First-principles data

Cd₂ZnSb₂ [P3m1] was studied in DFT (LDA), where its theoretical electronic band gap equals 0.0 eV.
Within PBEsol+D3(BJ), LaCl3 [P63/mmc] is found to have a theoretical electronic band gap of 3.2 eV. In the lab, LaCl3 (P63/m) shows a band gap of 7.0 eV.
Within DSH, BaMg₂Si₂O₇ [C2/c] is found to have a theoretical electronic band gap of 8.7 eV.
Within HISS, Zr₃MoC₄ [I4/mmm] is found to have a theoretical electronic band gap of 0.0 eV.